Simulation summary

Formula & Space group & Case & Theory & Remark & Calculated bandgap [eV] & lab value \\
\hline
NiO$_{2}$ (nickel dioxide) & P6$_{3}$mc & - & HISS & - & 3.07 & - \\
Mg2LaNbO6 & C2/m & - & GW (G₀W₀@r²SCAN) & - & 4.53 & - \\
ZrPdHg$_{2}$ & P4/mmm & - & DFT-HSE06 & - & 0.00 & - \\
Mn$_{2}$Ga$_{5}$ & P4/mbm & (110) in-plane biaxial strain of +2.4% & DFT-r2SCAN & - & 0.00 & - \\
Cu$_{3}$NbSe$_{4}$ (copper niobium selenide) & I-42m & - & DFT-HSE06 & - & 0.93 & Cu3NbSe4 (P-43m): band gap 2.14 eV (powder, optical absorption) \\
CO$_{2}$ (carbon dioxide) & Cmce & external pressure of 0.5 GPa & HSE06+D3 & - & 8.38 & - \\
TaCrPt$_{6}$ & P-6m2 & - & DFT-HSE06 & - & 0.00 & - \\
InGa$_{3}$P$_{3}$Sb & P3m1 & - & DFT-HSE06 & - & 0.22 & - \\
Ba$_{3}$Y$_{4}$O$_{9}$ & R3 & (10-10) in-plane biaxial strain of -1% & DFT-HSE06 & - & 4.97 & unstrained Ba3Y4O9 (R3): band gap 5.59 eV (powder, diffuse reflectance) \\
In$_{2}$Al$_{4}$As$_{3}$P$_{3}$ & P3m1 & - & revPBE0 & - & 2.23 & - \\
Mg$_{3}$TaO$_{4}$ & Cmmm & - & revTPSS & doubtful: a missing or small moment may come from starting with too little spin, or none & 0.00 & - \\
Ta$_{8}$Nb$_{2}$Pd & C2/m & +1.6% strain along [010], no Poisson relaxation & DFT-r2SCAN & - & 0.00 & - \\
Hf$_{4}$VSSe$_{9}$ & P3m1 & - & rVV10 & - & 0.00 & - \\
Pt$_{2}$GeSn & Pmmn & - & HSE12 & - & 0.00 & - \\
V$_{3}$Mn$_{3}$Ge$_{2}$ & Pmm2 & - & DFT-r2SCAN & - & 0.00 & - \\
HfZrTiSe$_{6}$ & P312 & - & DFT-HSE06 & - & 0.73 & - \\
Y4Au4SiGe3 & Cm & +1.2% biaxial strain in the (010) plane & DFT-HSE06 & - & 0.00 & - \\
In$_{2}$Ga$_{2}$PSb$_{3}$ & P3m1 & external pressure of 2 GPa & r²SCAN0 & doubtful & 0.47 & - \\
Cd3ZnS4 & R-3m & at 12 GPa & DFT-PBEsol & doubtful: the gap is so narrow that the bands may be crossed or inverted & 0.03 & - \\
CaO (calcium oxide) & - & uniaxial strain ε = -1.2% along [110] & DFT-PBEsol & - & 3.51 & unstrained CaO (rock-salt, Fm-3m): band gap 7.09 eV \\
Pb$_{2}$Mg$_{6}$Se$_{7}$S & Cm & - & r²SCANh & - & 1.93 & - \\
Nb$_{3}$S$_{2}$Te$_{4}$ & P3m1 & - & GAM & - & 0.00 & - \\
ScSb$_{3}$Se$_{4}$Te$_{2}$ & Cm & uniaxial strain ε = -3% along [010] & revPBE0 & - & 1.52 & - \\
SnS$_{2}$ (tin disulfide) & P4$_{2}$/nmc & - & HSE06+D3(BJ) & - & 2.17 & SnS2 (P-3m1): band gap 2.28 eV (single crystal, XPS and inverse photoemission) \\
TaVPt$_{2}$Se$_{8}$ & P-1 & - & DFT-HSE06 & doubtful & 0.35 & - \\
GeSiO$_{4}$ & I4$_{1}$md & (001) in-plane biaxial strain of +1.5% & r²SCAN0 & - & 6.37 & - \\
In$_{4}$AlN$_{2}$Sb$_{3}$ & Imm2 & - & DFT-PBEsol & - & 0.00 & - \\
Fe$_{4}$Ir$_{8}$In$_{3}$Ga & Pm-3m & - & AM05 & - & 0.00 & - \\
C$_{18}$H$_{10}$Cl$_{2}$O$_{2}$S$_{2}$ & P-1 & - & rVV10 & - & 1.24 & optical gap 2.08 eV (295 K, optical spectroscopy) \\
CaS2C2O6H6 & R-3 & on the lattice of CaS2C2O6F6 & LC-ωPBE & - & 11.56 & - \\
ZrSc5Ru8In2 & P2/m & - & DFT-HSE06 & - & 0.00 & - \\
orthorhombic beryllium silicon nitride & Pna2$_{1}$ & uniaxial strain ε = -2.4% along [010] & HSE06@PBE & - & 6.31 & - \\